Formula, Space group, Case, Method, Volume [Å³/atom], measured
Zn2CdAl2, #139, -, LDA, 17.2, -
TlCoCl3, P63/mmc, -2.4% biaxial strain in the (10-10) plane, PET-OMat-S (machine-learned potential), 24.4, -
MoPtNi2, I-4m2, -, EAM (force field), 12.9, -
MgAg2GeSe4, #82, uniaxial [100] strain of +1.6%, vdW-DF3-opt1, 25.2, -
In3Ga3AlP7, #160, -, SevenNet-l3i5 (machine-learned potential), 23.1, -
TiCr2, #227, -, PBEsol, 13.0, TiCr2 (P63/mmc): volume 14.05 Å³/atom (diffraction)
TeS2, P-3m1, -3% biaxial strain in the (0001) plane, r2SCAN+D3(BJ), 23.5, -
Lu2Sn, #194, -, SevenNet-0 (machine-learned potential), 26.3, -
spinel MgTi2O4, -, (110)-plane biaxial strain: +2%, GFN1-xTB (tight binding), 9.4, -
Mg4PtCu, #97, -, HSE06, 18.4, -
Mo2SiP, #99, -, HSE12s, 13.5, -
K4H2ClBr, #10, at 4 GPa, r2SCAN, 23.6, -